NiSr2Si(0001) (R3m, No. 160) by the study of adsorption in BEEF-vdW (on RPBE's structures) => BEEF-vdW ensemble spread of the O* binding energy 0.56 eV
TlKCO3 (C2/m, No. 12) by r2SCAN+rVV10 => ρ_calc 4.82 g/cm^3, signed distance to the hull of all other phases (positive above) 28 meV per atom, cohesive energy per atom 4.83 eV/atom
RhYO3 (Pnma, No. 62) by r2SCAN (on a learned potential's structures, which DFT didn't relax again where its forces were small, with any size correction from that potential's own relaxations) => interstitial Cu migration barrier along the lowest-energy path 0.633 eV
LiNaSe (Pnma, No. 62) by HSE => calculated Eg (direct) 3.55 eV
Al15Ca2Sr2(01-12) (R-3m, No. 166) by r²SCAN => surface energy 0.59 J/m2
IrMgSr3O6 (R-3c, No. 167) by r²SCAN => ρ_calc 6.41 g/cm^3, signed distance to the hull of all other phases (positive above) -6 meV per atom, cohesive energy per atom 5.34 eV/atom
SnZr3O8 (P-43m, No. 215) by DD-r2SCANH with spin-orbit coupling => calculated band gap 6.43 eV
Cd5Te4S (P3m1) by r2SCAN+rVV10 => net magnetization 0.00 μ_B/atom
Mg27PoSe26 (Fm-3m) by r²SCAN => bulk modulus K 65 GPa
Ga2Ag2TeS3(11-1) (C2, No. 5) by r²SCAN => surface energy 0.38 J/m2
SnCdAg2Se3S (Cm, No. 8) by r²SCAN => ρ_calc 5.49 g/cm^3, signed distance to the hull of all other phases (positive above) 3 meV per atom, cohesive energy per atom 2.99 eV/atom
Ba2GeSe (Cmcm, No. 63) by r2SCAN+rVV10 => bulk modulus K 35 GPa
MoCeN2 (Pnma, No. 62) by r²SCAN => ρ_calc 8.67 g/cm^3, signed distance to the hull of all other phases (positive above) -91 meV per atom, cohesive energy per atom 6.05 eV/atom, Fermi-level density of states 0.26 per eV per atom
Ba8ZrTi7O24 (I4mm) by r2SCAN+rVV10 => atomic volume 13.0 Å³/atom
MgMoO4 (P-1), (010) surface by r²SCAN => ionization energy 7.18 eV
Pd9Ca2As3 (C2/c, No. 15), Fe interstitial by r²SCAN => volume change on inserting one Fe atom 15.9 Å^3, difference in total cell magnetic moment (with minus without one interstitial Fe atom) 3.26 μ_B
SnTiO4 (P-421m, No. 113) by the study of doping limits (r2SCAN, against HSE06's band edges) => upper limit of the Fermi level under n-type doping, measured down from the CBM -0.12 eV, lowest Fermi level attainable by p-type doping, referenced to the VBM 1.34 eV
SnGa2CdO6(10-17) (R3, No. 146) by r²SCAN (remark: may be polar) => surface energy 1.19 J/m2
Sc4Y3LaO12 (Pm, No. 6) by r²SCAN => ρ_calc 5.15 g/cm^3, signed distance to the hull of all other phases (positive above) 20 meV per atom, cohesive energy per atom 7.16 eV/atom
V3Ga2O8(0001) (P63mc, No. 186) by r²SCAN (remark: may be polar) => surface energy 1.15 J/m2
Ca7Ta32VO88 (P312) by r²SCAN => ρ_calc 7.62 g/cm^3, signed distance to the hull of all other phases (positive above) 9 meV per atom, cohesive energy per atom 7.28 eV/atom
h-InYO3 by HSE => calculated band gap 3.60 eV [experiment: band gap 3.8 eV (powder, diffuse reflectance edge)]
VF3 (R-3c, No. 167) by HSE => calculated Eg (direct) 2.82 eV
AlZnAsSe(11-20) (R3m, No. 160) by the study of adsorption in HSE06+D4 (starting from r2SCAN's structures) => E_ads(O) from HSE06+D4 0.21 eV, E_ads(S) from HSE06+D4 -0.19 eV, difference in adsorption energies ΔE_ads(O) − ΔE_ads(S) from D4-corrected HSE06 0.406 eV